DFT results

| compound | symmetry | case | theory | volume [Å3/atom] | measured |
|---|---|---|---|---|---|
| orthorhombic Al1 Ir6 Sc5 | Immm | - | PBEsol | 15.7 | - |
| cubic Ir1 Ru3 | Pm-3m | - | SevenNet-l3i5 (machine-learned potential) | 14.2 | - |
| trigonal Cd2 Pb1 Se2 Te1 | P3m1 | - | r2SCAN | 26.7 | - |
| cubic Mo3 V1 | Fm-3m | - | optB86b-vdW | 14.9 | - |
| monoclinic C2 Hg1 N2 Se2 | C2/m | at a pressure of 2 GPa | LDA | 17.3 | - |
| monoclinic lead nickel tungstate (Pb2NiWO6) | C2/m | - | PBEsol | 12.3 | - |
| rhombohedral Cr1 Mo1 N4 Ti2 | R3m | - | MACE-MPA-0 (machine-learned potential) | 9.5 | - |
| tetragonal chrome carbide (Cr3C2) | P4/mbm | (110) biaxial strain, ε = +1% | PET-OMAD-S (machine-learned potential) | 8.3 | unstrained Cr3C2 (Pnma): volume = 8.98 Å³/atom (diffraction) |
| rhombohedral C4 Cl3 Co1 O4 Si1 | R3 | ε_[11-20] = -0.75%, uniaxial | HSE06+D3 | 20.0 | - |
| tetragonal Ga1 Ni3 | I4/mmm | - | HISS | 10.9 | - |
| orthorhombic Co5 Si6 | Immm | - | PET-OMat-S (machine-learned potential) | 11.3 | - |
| hexagonal Mo1 Pt3 | P63/mmc | - | PBEsol | 15.0 | - |
| orthorhombic Al2 Co1 Mn1 Pt2 Ti2 | C222 | P-4m2 atomic arrangement | PBEsol | 13.5 | - |
| C14 Laves phase TaCo2 | - | - | EAM (force field) | 13.0 | TaCo2 (Fd-3m): volume = 12.59 Å³/atom (diffraction) |
| orthorhombic Mg1 Nb1 O3 | Cmcm | - | PBEsol | 15.3 | - |
| corundum-type Mg4Ta2O9 | P-3c1 | P-3c1 order with 67% unlike pairs | PBEsol | 10.9 | Mg4Ta2O9 (P-3c1): volume = 10.82 Å³/atom (diffraction) |
| orthorhombic B4 Nb1 Zr2 | Immm | - | LDA | 11.0 | - |
| tetragonal Cu3 Ge2 O6 Zn1 | P4mm | - | r²SCAN+rVV10 | 13.1 | - |
| monoclinic Al1 B1 Cu2 S4 | C2 | - | PBEsol | 15.9 | - |
| tetragonal lithium metaaluminate (LiAlO2) | I-42d | - | N12 | 9.9 | LiAlO2 (P41212): volume = 10.52 Å³/atom (diffraction) |
| orthorhombic ordered Cd0.6Mg0.4Se0.8Te0.2 | Imm2 | - | r2SCAN | 28.9 | - |
| cubic Hf3 Mg1 N1 | Pm-3m | - | WC | 17.4 | - |
| monoclinic ordered CdS0.75Se0.25 | Pm | - | Stillinger-Weber (force field) | 25.5 | - |
| orthorhombic bismuth(III) telluride (Bi2Te3) | Imm2 | - | MS1 | 35.7 | Bi2Te3 (R-3m): volume = 33.87 Å³/atom (diffraction) |